Simulation summary

- orthorhombic Al₂Nb [Cmcm]: r²SCAN heat of formation -0.38 eV/atom
- La2PtO4 [I4/mmm]: HSE06 heat of formation -2.64 eV/atom
- tetragonal O₃RbV [P4mm]: r2SCAN+rVV10 heat of formation -2.46 eV/atom
- tetragonal Ba₂CuO₆Sb [P4/mmm]: r²SCAN largest local moment 0.82 Bohr magnetons, saturation magnetization 0.00 T, absolute DOS spin polarization at E_F 0.0 %, energy by which FM order is favored over the best competing order -66.8 meV per magnetic atom
- Mn2AlN4 [Fd-3m]: r²SCAN largest local moment 2.57 Bohr magnetons, saturation magnetization 0.87 T, absolute DOS spin polarization at E_F 100 %, energy by which FM order is favored over the best competing order 59 meV per magnetic atom
- tetragonal Co₄O₅Zn [I4̄m2]: r2SCAN+U calculated E_g 1.28 eV
- VRhGe [Pnma]: r²SCAN density ρ 8.59 g/cm^3, decomposition energy (negative if stable) -25 meV/atom, cohesive energy (E_coh) 5.19 eV/atom, density of states at the Fermi energy 0.77 per eV per atom
- rhombohedral B₁₂BeC₂ [R3̄m]: r²SCAN heat of formation -0.05 eV/atom
- tetragonal CuNiZn₂ [P4/mmm]: r²SCAN atomic volume 12.0 Å^3/atom
- orthorhombic CoI₅Mo [Ama2]: r2SCAN+U+rVV10 calculated smallest direct gap 2.20 eV
- monoclinic BiI₆Li₂Y [P2₁/m]: r²SCAN density ρ 4.76 g/cm^3, decomposition energy (negative if stable) 53 meV/atom, cohesive energy (E_coh) 2.94 eV/atom
- FrAgAt2 [I4/mcm]: r2SCAN+rVV10 magnetic moment per atom 0.00 μB per atom
- orthorhombic IrNiSc [Imma]: r²SCAN atomic volume 14.9 Å^3/atom
- Ba2LuF7 [P-1]: r²SCAN magnetic moment per atom 0.00 μB per atom
- cubic F₂Zn [Fd3̄m]: PBE atomic volume 29.0 Å^3/atom [measured: F2Zn (P42/mnm): volume 11.56 Å³/atom (diffraction)]
- monoclinic Co₂O₅V [C2/c]: HSE06 calculated E_g 2.62 eV
- trigonal AsBe₂Ni₂ [P3̄m1]: PBE modulus of rigidity 67 GPa, modulus of elasticity 173 GPa
- fluorite-type F₂Ra: r2SCAN0 calculated E_g 9.03 eV
- cubic AgBiS₂ [Fd3̄m]: r²SCAN density ρ 7.07 g/cm^3, decomposition energy (negative if stable) 12 meV/atom, cohesive energy (E_coh) 3.07 eV/atom [measured: AgBiS2 (room-temperature phase, hexagonal, P-3m1): density 6.94 g/cm³ (298 K, X-ray)]
- monoclinic OsSbSe [P2₁/c]: HSE06 calculated E_g 1.82 eV
- Lu3Zn2P3S2 [R-3m]: r2SCAN+rVV10 magnetic moment per atom 0.00 μB per atom
- tetragonal Ag₂GdGe₂ [I4/mmm]: r²SCAN largest local moment 7.12 Bohr magnetons, saturation magnetization 0.00 T, absolute DOS spin polarization at E_F 0.0 %, energy by which FM order is favored over the best competing order -7 meV per magnetic atom
- orthorhombic Au₂BaSe₂ [Fmmm]: r2SCAN+rVV10 density ρ 8.78 g/cm^3, decomposition energy (negative if stable) 47 meV/atom, cohesive energy (E_coh) 4.00 eV/atom
- Mn2O3(OH) [P21]: r2SCAN+U density ρ 4.73 g/cm^3, decomposition energy (negative if stable) 34 meV/atom, density of states at the Fermi energy 0.14 per eV per atom